DFT results

LiZnP in F-43m, at 3 GPa by r²SCAN => average volume per atom 15 Å³/atom [experiment: LiZnP (F-43m) at ambient pressure: volume = 16.08 Å³/atom (diffraction)]
SnSi5 in Imm2, -3% axial strain in the [001] direction by LDA => average volume per atom 22 Å³/atom
ordered In0.25Al0.75Sb0.5P0.5 in P3m1, +1.5% axial strain in the [1-100] direction by PET-MAD-S 1.6 (machine-learned potential) => average volume per atom 26 Å³/atom
MgZn5Te6 in P-31m by PBEsol => average volume per atom 23 Å³/atom
NiAs-type AlAs, -1.2% biaxial strain parallel to (0001) by HSE06 => average volume per atom 18 Å³/atom [experiment: unstrained AlAs (F-43m): volume = 22.67 Å³/atom (diffraction)]
NbWS4 in C2/m by LDA => average volume per atom 17 Å³/atom
LaAg2Al2 in I4/mmm, at 1.5 GPa by HSEsol => average volume per atom 21 Å³/atom
YAlWS6 in P312 by r²SCAN => average volume per atom 21 Å³/atom
ordered Mg0.5Cd0.5S0.5Te0.5 in R3m, +1% biaxial strain parallel to (0001) by r²SCAN => average volume per atom 29 Å³/atom
MoCoAl2 in P4/mmm by HISS (remark: not the ground state; doubtful) => average volume per atom 13 Å³/atom
TaMo4 in I4/m, +1.2% biaxial strain in the (001) plane by EAM (force field) => average volume per atom 16 Å³/atom
Ga2Si2O7 in Fd-3m by OFR2 => average volume per atom 9 Å³/atom
Ba2CdSeO6 in Fm-3m by PBEsol+D3(BJ) => average volume per atom 13 Å³/atom
Na2ZnSiSe4 in I-42m by r2SCAN+D3(BJ) => average volume per atom 22 Å³/atom
ZrCuAg in P4/nmm by r2SCAN+SOC => average volume per atom 17 Å³/atom
Ca3SeSi2C in Cmmm by r²SCAN => average volume per atom 28 Å³/atom
GaTeS in Cmcm, at 4.5 GPa by PBEsol => average volume per atom 21 Å³/atom
VCo in P21/m by PBEsol => average volume per atom 11 Å³/atom
ordered Si0.5Ge0.5 in Fmmm by AM05 => average volume per atom 23 Å³/atom
YScAgIn in F-43m by SevenNet-l3i5 (machine-learned potential) => average volume per atom 24 Å³/atom
Al3PSb2 in I-4m2, at 6 GPa by LAK => average volume per atom 25 Å³/atom
IrPtGe in F-43m by PET-OMat-S (machine-learned potential) => average volume per atom 16 Å³/atom
MgPtIn in F-43m by r2SCAN+rVV10+SOC => average volume per atom 21 Å³/atom
Cu2CdSiSe2Te2 in C2 by PBEsol0 => average volume per atom 24 Å³/atom